First-principles data

At the DFT-r2SCAN level, CoCa2TeO6 (P21/c) (ferromagnetically ordered) shows a net moment of 0.30 μB/atom. At the DFT-HSE06 level, Ni5Cu5Co2 (C2/m) (lattice fixed to that of Co2Pt5Ni5) shows a net moment of 0.77 μB/atom. According to DFT-PBEsol, PtCo2W (I-4m2) (AFM, alternating (100) planes) has a net moment of 0.00 μB/atom. Experiment gives OsCoCa2O6 (P21/c) a saturation moment per atom of 0.177 μB (powder, 5 K, SQUID hysteresis loop to 5 T). At the DFT-r2SCAN level, OsCoCa2O6 (I4/m) shows a net moment of 0.48 μB/atom. According to rMS-RPBEl, C15 Ni2Pu has a net moment of 1.70 μB/atom. At the DFT-PBEsol level, Co7Ti5 (P-3m1) shows a net moment of 0.14 μB/atom. According to DFT-r2SCAN, ErCoC (P42/mmc) (+0.8% uniaxial strain along [100]) (remark: doubtful: the cells may be in different spin or electronic states, so their differences needn't come from the stated change) has a net moment of 1.33 μB/atom. According to DFT-PBEsol, Ni9ScMg2 (R-3m) ((0001) biaxial strain, ε∥ = +2%, ε⊥ = 0) has a net moment of 0.16 μB/atom. According to DFT-PBEsol, FeCl2F6 (R-3) has a net moment of 0.22 μB/atom. According to r²SCAN+D3(BJ), C4H16Cl4FeN2 (P21/c) (at 2 GPa) has a net moment of 0.15 μB/atom. According to BEEF-vdW, Ni5Co2Fe2 (C2/m) has a net moment of 1.29 μB/atom. At the v2-sregTM level, InMn2Ta (P4/mmm) shows a net moment of 0.48 μB/atom.